DFT results

CaV₂O₅ in Pmmn, indium atom occupying a vanadium lattice site, 1 in every 8 substituted by r²SCAN+rVV10 (remark: not the ground state) -> net spin magnetization integrated over the cell 6 μB, largest atomic spin magnetic moment 0.775 μB
(100) V₁₀Mn surface in C2/m, slab thickness = 6.9 Å by OFR2 -> N(E) within ~0.2 eV of EF 1.329 states/eV per atom
Nb14VSn in P4/mmm, neutral Nb vacancy (site 1 of 5), 32-atom cell by r²SCAN -> N(E) within ~0.4 eV of EF 1.113 states/eV per atom
(110) HfZr₂Ag surface in P4/mmm, slab thickness = 11.1 Å by vdW-DF-cx -> electron work function 3.9 eV
(110) Zr₅C₂N₃ surface in I4/mmm, slab thickness = 6.9 Å by SOGGA (remark: doubtful: it includes the strain energy of another functional's geometry) -> E_surf 1.7 J m-2
Sr₂ZnGa₄Ge₃ in P-4m2, neutral vacant gallium site (site 3 of 3), 30-atom supercell, referenced to the pure elements by HSE06 (remark: doubtful: it includes the strain energy of another functional's geometry) -> energy of formation 0.7 eV
WMoSeTe₃ in Pmm2, neutral tellurium-on-tungsten antisite (next to 6 Te), 24-atom supercell by optB88-vdW -> calculated gap between the highest occupied and lowest unoccupied levels 0.000 eV
Cu2STe in P4mm, Br substituting for S, 25% Br by r²SCAN+D3(BJ) -> lattice parameter along the a axis 3.751 angstrom, unit-cell edge length c 5.691 angstrom, average of the 4 shortest interatomic distances from the doping site 2.526 angstrom, relative change in volume per atom 4.893 %
Pd5Au2Zn2 in C2/m by PET-OMAD-S (machine-learned potential) -> compression modulus 168 GPa
(110) PdAuIn₂ surface in P4/mmm, slab thickness = 4.7 Å by HSE12 (remark: doubtful: it includes the strain energy of another functional's geometry) -> E_surf 0.6 J m-2
(001) MgV₅Ru₆ surface in Immm, slab thickness = 6.3 Å by HSE06 -> calculated electronic band gap 0.0 eV
La2Sc3 in R-3m by GGA-PBEsol -> N(E) within ~0.2 eV of EF 1.204 states/eV per atom, G_Hill 27.57 GPa, modulus of elasticity (Hill average) 67.78 GPa, stiffness matrix element C11 88.38 GPa, stiffness matrix element C12 21.75 GPa, stiffness matrix element C13 18.03 GPa
Cu₃V₂O₈ in P-1, zirconium atom occupying a vanadium lattice site, 1 in every 4 substituted by HSE06 -> calculated largest energy gap near the Fermi level 1.918 eV, calculated gap between the highest occupied and lowest unoccupied levels 1.918 eV, largest atomic spin magnetic moment 0.785 μB; vs lab value: undoped Cu3V2O8 (P-1): band gap 2.18 eV (powder, diffuse reflectance)
ScAlO3 perovskite in Pnma, Mn substituting for Sc, 1 in 8 by HSE06 (remark: doubtful: it includes the strain energy of another functional's geometry) -> substitutional energy 5.5 eV
(100) In₂AlAs₃ surface in C2, slab thickness = 6.3 Å by BLYP (remark: doubtful: it includes the strain energy of another functional's geometry) -> E_surf 0.5 J m-2
Pt₃B in P222₁, nitrogen atom occupying a boron lattice site, 1 in every 8 substituted by GGA-PBEsol -> N(E) within ~0.4 eV of EF 0.476 states/eV per atom
RbK₂LaI₆ in R3, neutral vacant potassium site (site 2 of 2), 30-atom supercell by r²SCAN+D4 -> net spin magnetization integrated over the cell 0.999 μB, largest atomic spin magnetic moment 0.118 μB
In₃GaAl₈As₁₂ in Cm by r²SCAN (remark: doubtful) -> me* 0.11 m0
Hf₄ZrSe₁₀ in C2/m, neutral vacant selenium site (site 1 of 3), 45-atom supercell, referenced to the pure elements by rVV10 (remark: doubtful) -> energy of formation 2.9 eV
Cr3Se8 in R-3, neutral Cr vacancy, 33-atom cell by HSEsol -> net spin magnetization integrated over the cell 24 μB, largest atomic spin magnetic moment 3.138 μB
monoclinic AlNbO4 in C2/m, Mn substituting for Nb, 1 in 6 by r²SCAN+rVV10 -> net spin magnetization integrated over the cell 2 μB, largest atomic spin magnetic moment 1.877 μB
Co2Ga3 in P-3m1, neutral Co interstitial, 30-atom cell, Ga-rich by r²SCAN -> energy of formation 0.0 eV
(110) ZrIr₂Zn surface in Fm-3m, slab thickness = 6.6 Å by HSE06 -> electron work function 4.5 eV
HfTiGe in P4/nmm, neutral titanium-on-hafnium antisite, 24-atom supercell by SCAN+rVV10 -> N(E) within ~0.4 eV of EF 0.757 states/eV per atom